Calculated properties

1. TiCrB3 in Cmcm: DFT (PBEsol) magnetic moment 0.20 μB/atom
2. Pb4C3Ge in P-43m: PBE+D3(BJ) density of states within about 0.2 eV of the Fermi level 0.135 states/eV per atom, shear modulus (Hill average) 35.28 GPa, Young's modulus (Hill average) 88.57 GPa, elastic constant C11 93.59 GPa, elastic constant C12 43.61 GPa, elastic constant C44 44.45 GPa
3. Hf2TaC3 in P-3m1: DFT (PBE) density of states within about 0.2 eV of the Fermi level 0.233 states/eV per atom
4. Cr2Cu3NaF12 in Cmmm: r2SCAN meta-GGA largest spin moment on one atom 2.900 μB
5. ordered Ga0.5Al0.5P in P3m1, (11-20) biaxial strain, ε = +1.2%: DFT (PBE) volume 21.2 Å³/atom
6. Co6Cu in R-3m, -1% biaxial strain in the (0001) plane: CHGNet 0.3.0 (machine-learned potential) volume 10.8 Å³/atom
7. SbGa3Al2N6 in Cm: PET-OMat-S (machine-learned potential) lowest optical phonon at the zone centre (negative if imaginary) 51.95 cm⁻¹
8. ordered ZnS0.5Se0.5 in P3m1, (0001) biaxial strain, ε = -1%: Stillinger-Weber (force field) (remark: without LO-TO splitting) highest zone-center phonon 450 cm-1
9. 1T-TiSe2, 1 GPa: DFT-LDA density of states within about 0.2 eV of the Fermi level 0.327 states/eV per atom, mean Fermi velocity 4.623 10⁵ m/s
10. HgNa3 in Fm-3m, 6 GPa: PET-OMat-S (machine-learned potential) lowest optical phonon at the zone centre (negative if imaginary) 104.3 cm⁻¹
11. full-Heusler Ru2AlTi: DFT (PBEsol) volume 13.7 Å³/atom
12. wurtzite GaN in P63mc, +4.5% biaxial strain in the (0001) plane: DFT (PBE) (remark: without LO-TO splitting) highest zone-center phonon 625 cm-1 [expt.: unstrained GaN (P63mc): highest zone-centre phonon = 692 cm⁻¹ (300 K, inelastic x-ray scattering)]
13. CdKCsSe2 in P-4m2: vdW-DF-C09 lowest optical phonon at the zone centre (negative if imaginary) 53.36 cm⁻¹
14. cubic AlLaO3, +1.5% [110] uniaxial strain: PBE+D4 (remark: doubtful) hole mass (harmonic mean over directions) 0.916 m_e
15. GeTiO3 in R-3: DFT (PBEsol) static dielectric constant 27.9
16. 1T-SnSSe, 1 GPa: PBE+D3(BJ) (remark: doubtful) mean electronic relative permittivity 11.01